Simulation summary

DD-RSH-CAM predicts that a Cr-for-Ca substitution (CrCa) in powellite (calcium molybdate) (on 1 of 4 sublattice sites) has a calculated widest gap near the Fermi level of 5.061 eV, a calculated gap between filled and empty levels of 5.061 eV, a net spin moment of the cell of 4 μB and a largest spin moment on one atom of 3.445 μB. Measurements on undoped CaMoO4 (I41/a) find a band gap of 4.76 eV (single crystal, optical absorption edge). mTASK gives a trigonal MgIn6Sn2(0001) slab in P-3m1, #164 (film 9.9 angstroms in thickness) (remark: doubtful) a density of states within about 0.2 eV of the Fermi level of 0.486 states/eV per atom. SOGGA predicts that V3CuAg in Fmm2 has a density of states within about 0.4 eV of the Fermi level of 0.839 states/eV per atom. BEEF-vdW gives a tetragonal TiNb4Mo5(110) slab in P4/mmm, #123 (film 9.0 angstroms in thickness) a density of states within about 0.2 eV of the Fermi level of 0.999 states/eV per atom. r²SCAN predicts that monoclinic MgY8S4 in C2/m, #12 has a density of states within about 0.4 eV of the Fermi level of 0.725 states/eV per atom. mBEEF gives a neutral Cl-on-S antisite in a sheet of AlSCl (36-atom cell) (remark: doubtful) a net spin moment of the cell of 0.500 μB and a largest spin moment on one atom of 0.011 μB. r²SCAN gives a neutral Ta-site vacancy (VTa) in tetragonal TaCo2Al5 in I4/mmm, #139 (calculated in a cell of 40 atoms) a mean outward shift of the defect site's first shell of neighbours of -0.015 Å and a largest shift of a host atom of 0.051 Å. r²SCAN gives tetragonal Fe3Co4Ga in P4/mmm, #123 a lattice constant a of 4.014 Å and a lattice constant c of 5.693 Å.